Calculated properties

With BLYP, we obtain for orthorhombic CoHoO3 a volume of 11 Å³ per atom. Experimentally, it has a volume of 10.27 Å³/atom (diffraction).

Calculations on zincblende ZnS with r2SCAN+D3 yield a volume of 19 Å³ per atom. Measurements on ZnS (F-43m) find a volume of 20.51 Å³/atom (diffraction).

With LAK, we obtain for MnP-type PtSi a volume of 15 Å³ per atom. Measurements on PtSi (Pnma) find a volume of 14.79 Å³/atom (diffraction).

Calculations on Na5Al3F14 (space group P4/mnc) with PBE yield a volume of 12 Å³ per atom. Measurements on it find a volume of 11.63 Å³/atom (diffraction).

With rVV10, we obtain for Tl2Te (space group C2/c, monoclinic) a volume of 35 Å³ per atom. In experiments on Tl2Te (C2/c), the volume is 32.68 Å³/atom (293 K, diffraction).

With r²SCAN, we obtain for NaAsS2 (space group P21/c, monoclinic) a volume of 24 Å³ per atom. When NaAsS2 (P21/c) is measured, the volume is 23.13 Å³/atom (diffraction).

Calculations on CsCl-type RuZr with PET-OMat (a learned potential that was trained on PBE), at its own relaxed structure and not DFT's yield a volume of 18 Å³ per atom. In experiments on it, the volume is 17.16 Å³/atom (diffraction).

Calculations on pyrite-type SiAs2 (space group Pa-3, cubic) with MS2 yield a volume of 18 Å³ per atom. Experimentally, it has a volume of 18.21 Å³/atom (diffraction).